First-principles data

Q: What does DFT (r2SCAN) give for cubic yttrium hexaboride in No. 221?
A: The shear modulus is 86.3 GPa and the Young's modulus is 223 GPa.
As measured, it has a Young's modulus of 383 GPa.

Q: What does RPBE against the same mixture give for rhombohedral BePt(CN)₂ in No. 160 (compare: mixture)?
A: The energy in RPBE above the mixture of its competing phases is 307 meV per atom.

Task: estimate the r2SCAN+rVV10 result for cubic Rb₂Ge₂O₃ in No. 199.
Answer: net magnetic moment 0.00 μB per atom

Task: estimate the r2SCAN linear response result for tetragonal Pb₂CrOsO₆ in No. 123.
Answer: magnon bandwidth by linear response 251 meV, Curie-Weiss temperature by linear response -675 K and magnon speed by linear response 49.4 km/s

Task: estimate the r2SCAN+U result for FeSbO4 in P2/c.
Answer: density 6.12 g/cm³
In experiments on FeSbO4 (rutile, P42/mnm), the density is 6 g/cm³ (powder).

Task: estimate the DFT (r2SCAN) result for orthorhombic B₃O₄Cl in No. 36.
Answer: net magnetic moment 0.00 μB per atom

Q: What does DFT (r2SCAN) give for orthorhombic Sc₂Ti₅B₈O₂ in No. 71?
A: The bulk modulus is 227 GPa.

Q: What does the Hubbard-I limit (on PBEsol, with multiplets scaled to measurement) give for hexagonal YbGa₂ in No. 194?
A: The f ion's valence in the Hubbard-I limit is 2.

Q: What does optB86b-vdW give for rhombohedral In₃SbSe₃ in No. 160?
A: The net magnetic moment is 0.00 μB per atom.

Q: What does r2SCAN+U give for triclinic cobalt(II) oxide in No. 1?
A: The density is 6.42 g/cm³ and the energy above competing phases is 22 meV/atom.
Measurements on CoO (Fm-3m) find a density of 6.438 g/cm³ (298 K).

Q: What does DFT (r2SCAN) give for FeMo3S4 in P-1?
A: The net magnetic moment is 0.00 μB per atom.

Task: estimate the r2SCAN+U result for orthorhombic Li₂NiFe₂O₅ in No. 63.
Answer: density 4.99 g/cm³ and energy above competing phases 44 meV/atom